Computed values

* fcc Ir in Fm-3m: r²SCAN total EPC strength λ 0.429, electronic mean free path ℓ at 300 K 8.521 nm [experiment: electron–phonon coupling constant = 0.33 (by McMillan's formula, from Tc and Debye temperature with mu* = 0.13)]
* AsPdS in P2<sub>1</sub>3, #198: GGA-PBEsol (remark: without LO-TO splitting) highest Γ-point phonon frequency 323 cm^-1
* spinel Al<sub>2</sub>CdO<sub>4</sub>: PET-OMat-S (machine-learned potential) compression modulus 179 GPa
* Cu3Au-type Cu<sub>3</sub>Pt, -1.2% uniaxial strain along [001]: GGA-PBEsol (remark: without LO-TO splitting) highest Γ-point phonon frequency 243 cm^-1
* stishovite (O<sub>2</sub>Si) in P4<sub>2</sub>/mnm, #136, +1% uniaxial strain along [100]: non-SCC DFTB (tight binding) V/N 8 A^3/atom [experiment: unstrained O2Si (P42/mnm): volume = 7.75 Å³/atom (diffraction)]
* CsCl-type AlIr, at 8 GPa: r²SCAN (remark: doubtful) density of states N(E) averaged over approximately E<sub>F</sub> ± 0.2 eV 0.190 states/eV per atom
* rhombohedral Al<sub>4</sub>C<sub>3</sub>, at 12 GPa: GGA-PBEsol single-crystal elastic constant C33 447.9 GPa, single-crystal elastic constant C44 110.6 GPa, Voigt-Reuss-Hill Poisson ratio ν<sub>VRH</sub> 0.253, longitudinal wave velocity of the polycrystalline aggregate 10.89 km/s, aggregate shear-wave velocity V<sub>S</sub> 6.264 km/s, elastic Debye temperature θ<sub>D</sub> 938.0 K
* BeS<sub>2</sub>Zn in P-4m2, #115: PET-OMAD-S (machine-learned potential) formation energy -0.9 eV atom⁻¹
* NaS<sub>2</sub>Y in R-3m, #166: LDA calculated bandgap energy 2.0 eV [experiment: NaS2Y (R-3m): band gap = 4.01 eV (doped, band edge in photoluminescence excitation)]
* CdMgTe<sub>2</sub> in P-4m2, #115: LDA electron effective mass m* 0.11 mₑ
* chalcopyrite As<sub>2</sub>CdSi: PET-OMAD-S (machine-learned potential) G<sub>VRH</sub> 31.24 GPa, E<sub>Hill</sub> 80.81 GPa, single-crystal elastic constant C11 96.31 GPa, single-crystal elastic constant C12 51.98 GPa, single-crystal elastic constant C13 51.06 GPa, single-crystal elastic constant C33 86.48 GPa
* Zn2STe in P3m1, -2% biaxial strain in the (0001) plane: HSE06@PBE calculated bandgap energy 1.0 eV [experiment: unstrained ZnS0.5Te0.5 (alloy): band gap = 2.36 eV]
* brucite H<sub>2</sub>MgO<sub>2</sub> in P-3m1, #164: PBE+D4 formation energy -1.8 eV atom⁻¹ [experiment: formation enthalpy = -925.9 kJ/mol (brucite, 298 K, assessed for consistency with phase equilibria)]
* rock-salt NaF in Fm-3m, +1% biaxial strain in the (001) plane, other dimensions held: WC strain-induced change in total energy 0.300 meV atom⁻¹, mean biaxial stress (tension positive) 1.142 GPa
* rock-salt ScBi in Fm-3m: PET-OMAD-S (machine-learned potential) compression modulus 59 GPa
* spinel In<sub>2</sub>O<sub>4</sub>Zn: revPBE calculated minimum direct energy gap 1.453 eV